Computed values

Within optB86b-vdW, Re substituting for Al in AgAlO2 [P63/mmc] (1 in 8) (remark: doubtful: the moment doesn't fit the electron count, so bands are partly filled on this k-mesh) is found to have a calculated widest gap near the Fermi level of 0.655 eV and a calculated gap between filled and empty levels of 0.000 eV. In the lab, undoped AgAlO2 (Pna21) shows a band gap of 2.83 eV.
A N atom occupying an O lattice site (next to 2 Cu) in YCuO3 [Pbcm] (1 in 24) was studied in DD-PBE0, where its calculated widest gap near the Fermi level equals 2.063 eV, its calculated gap between filled and empty levels equals 2.063 eV, its net spin moment of the cell equals 1 μB and its largest spin moment on one atom equals 0.714 μB.
A neutral vacancy on the W sublattice in CaWO4 [P2/c] (24-atom cell) was studied in DD-r2SCANH, where its calculated widest gap near the Fermi level equals 5.421 eV and its calculated gap between filled and empty levels equals 5.421 eV.
CaH2PbO2Br2 [Cm] was studied in DFT-PBEsol, where its calculated widest gap near the Fermi level equals 3.128 eV and its calculated gap between filled and empty levels equals 3.128 eV.
Within DD-PBE0, Zn substituting for B in Mg3BN3 [P4/mmm] (1 in 8) is found to have a calculated widest gap near the Fermi level of 1.442 eV, a calculated gap between filled and empty levels of 0.000 eV, a net spin moment of the cell of 1 μB and a largest spin moment on one atom of 0.129 μB.
A Mn atom occupying a Ge lattice site in orthorhombic MgGeN2 (1 in 8) was studied in DFT-r2SCAN, where its calculated widest gap near the Fermi level equals 0.892 eV and its calculated gap between filled and empty levels equals 0.672 eV. In the lab, MgGeN2 (Pna21) shows a band gap of 4.28 eV (film, optical transmittance).
Within DFT-r2SCAN, a neutral vacancy on the Sb sublattice in Al5As4Sb [Cm] (50-atom cell) is found to have a calculated widest gap near the Fermi level of 0.512 eV and a calculated gap between filled and empty levels of 0.512 eV.
Within DFT-PBEsol, Na6Ca3Ge3Se2Br16 [P1] (far pair) is found to have a calculated widest gap near the Fermi level of 1.343 eV and a calculated gap between filled and empty levels of 1.343 eV.
A neutral Al-on-Ga antisite (site 4 of 7) in Ga7AlSe7S [P3m1] (48-atom cell) was studied in HSE06+D3(BJ), where its calculated widest gap near the Fermi level equals 1.730 eV and its calculated gap between filled and empty levels equals 1.730 eV.
A Rb atom occupying a Ba lattice site (site 2 of 2) in Ba2MnO3 [C2/c] (1 in 8) was studied in DFT-HSE06 (remark: not the ground state; doubtful), where its calculated widest gap near the Fermi level equals 1.784 eV.
A neutral S vacancy (site 5 of 6) in Sn5S6Se4 [P3m1] (45-atom cell) was studied in HISS, where its calculated widest gap near the Fermi level equals 1.493 eV and its calculated gap between filled and empty levels equals 1.493 eV. When undoped SnS1.2Se0.8 (alloy, P-3m1) is measured, the optical gap is 1.71 eV (300 K, piezoreflectance).
Within SOGGA, Ca2VO3 [Immm] is found to have a calculated widest gap near the Fermi level of 1.094 eV and a calculated gap between filled and empty levels of 1.094 eV.
Within DFT-HSE06, neutral Sb on the In site in InAlPSb [Pmc2_1] (32-atom cell) is found to have a calculated widest gap near the Fermi level of 0.791 eV and a calculated gap between filled and empty levels of 0.791 eV.
A neutral P vacancy (site 3 of 4) in In2AlP2As [Cm] (36-atom cell) was studied in DFT (LDA), where its calculated widest gap near the Fermi level equals 0.348 eV and its calculated gap between filled and empty levels equals 0.000 eV.
Within DFT-HSE06, Hg4Zn12SeS15 [Cm] is found to have a calculated widest gap near the Fermi level of 2.166 eV and a calculated gap between filled and empty levels of 2.166 eV.
Within HSE06@PBE, NaAuO2 [P2_1/m] is found to have a calculated widest gap near the Fermi level of 2.911 eV and a calculated gap between filled and empty levels of 2.911 eV.
Sn3Ge4Se2Te5 [Cm] was studied in BEEF-vdW, where its calculated widest gap near the Fermi level equals 0.224 eV and its calculated gap between filled and empty levels equals 0.224 eV.
alpha-WO3 [P4/ncc] was studied in DFT-PBEsol, where its calculated widest gap near the Fermi level equals 1.035 eV and its calculated gap between filled and empty levels equals 1.035 eV. In the lab, WO3 (monoclinic, P21/c) shows a band gap of 2.8 eV.
An Ir atom occupying a Zn lattice site in trirutile ZnTa2O6 (1 in 4) was studied in vdW-DF3-opt2, where its calculated widest gap near the Fermi level equals 0.884 eV and its calculated gap between filled and empty levels equals 0.000 eV. In the lab, undoped ZnTa2O6 (Pbcn) shows a band gap of 4.36 eV.
A neutral Li vacancy (next to 6 Cl) in Li4Cl3Br [Pm-3m] (32-atom cell) was studied in DFT-HSE06 (remark: doubtful: the run may have ended in a false, metastable or unconverged electronic or spin state), where its calculated widest gap near the Fermi level equals 7.434 eV.
An As atom occupying a S lattice site (site 4 of 4) in AgS2 [Cc] (1 in 24) was studied in DFT-HSE06, where its calculated widest gap near the Fermi level equals 1.726 eV and its calculated gap between filled and empty levels equals 0.000 eV.
A Sn atom occupying an In lattice site (site 1 of 5) in In5Ga3P8 [P1] (1 in 10) was studied in DFT-HSE06, where its calculated widest gap near the Fermi level equals 1.459 eV and its calculated gap between filled and empty levels equals 0.000 eV.
NiB2SiO6 [R-3] was studied in DFT-HSE06, where its calculated widest gap near the Fermi level equals 5.803 eV, its calculated gap between filled and empty levels equals 5.803 eV and its largest spin moment on one atom equals 1.779 μB.
Within DFT-HSE06, a Rh atom occupying a Cu lattice site in chalcopyrite CuBS2 (1 in 8) (remark: doubtful) is found to have a calculated widest gap near the Fermi level of 1.158 eV. When CuBS2 (I-42d) is measured, the optical gap is 3.61 eV (at an unstated temperature, by diffuse reflectance, on a powder).
A neutral vacancy on the N sublattice (next to 2 In and 4 Sc) in YSc4In3N8 [C2/m] (32-atom cell) was studied in BEEF-vdW, where its calculated widest gap near the Fermi level equals 0.706 eV and its calculated gap between filled and empty levels equals 0.000 eV.
Within DFT-HSE06, a neutral vacancy on the O sublattice (site 4 of 6) in Hf3ZrO8 [Amm2] (24-atom cell) is found to have a calculated widest gap near the Fermi level of 3.387 eV and a calculated gap between filled and empty levels of 2.320 eV.
Within DFT-PBEsol, a Li atom occupying a Zn lattice site (site 1 of 2) in Mg3CdZn2Te6 [Cm] (25% Li) is found to have a calculated widest gap near the Fermi level of 1.618 eV and a calculated gap between filled and empty levels of 0.000 eV.
CaSeO4 [I41/a] was studied in DFT-r2SCAN, where its calculated widest gap near the Fermi level equals 4.306 eV and its calculated gap between filled and empty levels equals 4.306 eV.
Within DFT (LDA), a Ta atom occupying a Lu lattice site in β-Lu2Si2O7 (25% Ta) is found to have a calculated widest gap near the Fermi level of 4.017 eV and a calculated gap between filled and empty levels of 0.000 eV. In experiments on undoped Lu2Si2O7 (C2/m), the optical gap is 7.15 eV (10 K, exciton peak in synchrotron VUV luminescence excitation).
A neutral Se self-interstitial in Zn6S4SeTe [Cm] (36-atom cell) was studied in DFT (LDA), where its calculated widest gap near the Fermi level equals 0.970 eV and its calculated gap between filled and empty levels equals 0.970 eV.
Within DFT-HSE06, a Cl atom occupying a S lattice site (site 2 of 3) in Ag2BiInS4 [Pmn2_1] (6.25% Cl) is found to have a calculated widest gap near the Fermi level of 1.032 eV and a calculated gap between filled and empty levels of 0.000 eV.
Within evGW0@r2SCAN, Ba2SrPbSe4 [P2/m] is found to have a calculated widest gap near the Fermi level of 3.364 eV and a calculated gap between filled and empty levels of 3.364 eV.